With DFT-PBE, we obtain for zirconium nickel silicide (Zr₂NiSi₄) [Cmcm, No. 63] a net moment of 0.0 μB/atom.
With DFT-PBE, we obtain for intermetallic SrNi₂Sn₂ [P4/nmm, No. 129] a net moment of 0.0 μB/atom.
Calculations on lanthanum palladium nickel oxide (La₄PdNiO₈) [C2/m, No. 12] (at 1.5 GPa) with r²SCAN+rVV10 (remark: not the ground state) yield a net moment of 0.1 μB/atom.
Calculations on β-chromic phosphate [Cmcm, No. 63] (+1.5% biaxial strain in the (001) plane) with DFT-r2SCAN (remark: not the ground state) yield a net moment of 0.5 μB/atom.
With DFT-PBE, we obtain for intermetallic NiFe [Pmm2, No. 25] a net moment of 1.6 μB/atom. Experiment gives NiFe (alloy, Fm-3m) a saturation moment per atom of 1.64 μB (magnetic induction).
Calculations on barium monoferrite (BaFe₂S₄) with PBE+U yield a net moment of 0.0 μB/atom.
With DFT-PBEsol, we obtain for spinel nickel(II) chromite [Fd-3m, No. 227] (-2.25% uniaxial strain along [001], other dimensions held) a net moment of 0.6 μB/atom. When unstrained NiCr2O4 (spinel, Fd-3m) is measured, the saturation moment per atom is 0.0471 μB (4 K).
With DFT-r2SCAN, we obtain for intermetallic GdScIr₄ [F-43m, No. 216] a net moment of 1.2 μB/atom.